Q: What does r2SCAN meta-GGA give for FeCo3B2 (Fmm2)?
A: The magnetization M is 1.10 μ_B/atom.

Q: What does vdW-DF2 give for F-site S in griceite (FLi) (1 out of 27)?
A: The net magnetic moment of the simulation cell (spin only) is 1 μ_B and the largest atomic spin magnetic moment is 0.705 μ_B.

Q: What does GGA-PBEsol give for a neutral P monovacancy (next to 6 Ag and 3 Ca) in Ag3AsCa3P2 (P3, #143) (pure-element reservoirs, 27-atom supercell)?
A: The defect formation enthalpy ΔH_f is 2.15 eV.

Q: What does r2SCAN meta-GGA give for a (010)-oriented HfNbO8Ta2 surface (Imm2, #44) (7.0 Å thick film) (remark: doubtful: it includes the strain energy of another functional's geometry)?
A: The surface energy per unit area is 0.94 J/m².

Task: estimate the GGA-PBEsol result for a (100)-oriented beta-tin-type InSb surface (5.8 Å thick film).
Answer: calculated band gap E_g 0.00 eV
Experiment gives bulk InSb (ZnS type, F-43m) a band gap of 0.17 eV (298 K).

Q: What does DFT-LDA give for PbGa2O4 (Ama2)?
A: The volume per atom is 14.5 Å3/atom.
As measured, it has a volume of 15.07 Å³/atom (diffraction).

Task: estimate the PET-MAD-S 1.6 (machine-learned potential) result for Hf2N6Ta3Zr (P3m1, #156).
Answer: formation energy per atom -1.62 eV/atom

Q: What does PBE+D4 give for neutral antisite As on the Al sublattice (site 4 of 4) in Al4As5Ga2P (Cm, #8) (pure-element reservoirs, 36-atom supercell) (remark: doubtful: it includes the strain energy of another functional's geometry)?
A: The defect formation enthalpy ΔH_f is 2.31 eV.

Task: estimate the DFT-LDA result for C-site N (site 1 of 3) in CSn (P3m1, #156) (N doping level: 8.33%).
Answer: density of states N(E) averaged over approximately E_F ± 0.4 eV 0.122 states/eV per atom

Task: estimate the r2SCAN+D3(BJ) result for the (110) surface of CaAl2C2 (P2/m) (10.0 Å film).
Answer: density of states N(E) averaged over approximately E_F ± 0.2 eV 0.196 states/eV per atom

Q: What does GGA-PBE give for Nb2Zr (Fmmm, #69)?
A: The lowest ω_opt(Γ) (< 0 if imaginary) is 71.10 1/cm.

Task: estimate the r2SCAN meta-GGA result for O-site F in COY2 (R-3m, #166) (1 out of 7).
Answer: substitution energy E_sub 0.38 eV

Q: What does MS2 give for Ge-site Ga in C2GeTi (P63mc, #186) (1 out of 8)?
A: The calculated gap between the highest occupied and lowest unoccupied levels is 0.000 eV.

Q: What does HSE06 hybrid DFT give for Ag4BrCl3 (Pm-3m, #221) (remark: doubtful: it includes the strain energy of another functional's geometry)?
A: The AgCl–AgBr mixing energy (Fm-3m endmembers as reference) is 3.782 meV atom⁻¹.

Q: What does GGA-PBE give for the (100) surface of W2MoSi6 (C2/m) (15.7 Å film)?
A: The mean distance to the closest neighbouring atom is 2.581 angstrom, the vertical distance between the film's topmost and bottommost nuclei is 14.29 angstrom and the shortest nearest-neighbor distance is 2.533 angstrom.

Q: What does MACE-MPA-0 (machine-learned potential) give for Ge2Pd6Si (P3, #143)?
A: The formation energy per atom is -0.59 eV/atom.

Task: estimate the GGA-PBEsol result for GeO8Si2Sn (P1, #1).
Answer: formation energy per atom -2.20 eV/atom

Task: estimate the PET-OMAD-S (machine-learned potential) result for a neutral N monovacancy in MoN (P63/mmc, #194) (32-atom simulation cell, Mo-rich chemical potentials).
Answer: defect formation enthalpy ΔH_f 0.41 eV

Q: What does GGA-PBEsol give for Ta-site W in C2MoTa (Imm2, #44) (W doping level: 12.5%)?
A: The density of states N(E) averaged over approximately E_F ± 0.4 eV is 0.477 states/eV per atom.

Task: estimate the r2SCAN meta-GGA result for a neutral F monovacancy in F6GeK2 (P-3, #147) (27-atom simulation cell).
Answer: net magnetic moment of the simulation cell (spin only) 1 μ_B and largest atomic spin magnetic moment 0.344 μ_B

Task: estimate the r2SCAN meta-GGA result for a (0001)-oriented C40 CrSi2 surface (10.5 Å thick film) (remark: doubtful).
Answer: surface energy per unit area 2.00 J/m²

Task: estimate the GGA-PBEsol result for the (001) surface of LaNbO4 (I41/a) (5.7 Å film).
Answer: electron affinity 2.63 eV

Task: estimate the AM05 result for a (110)-oriented zinc-blende GeSn surface (hydrogen-terminated film, 6.6 Å thick).
Answer: electron affinity 3.53 eV

Q: What does GGA-PBEsol give for neutral antisite C on the Se sublattice in CMgPbSe (R3m, #160) (28-atom simulation cell)?
A: The density of states N(E) averaged over approximately E_F ± 0.4 eV is 0.376 states/eV per atom.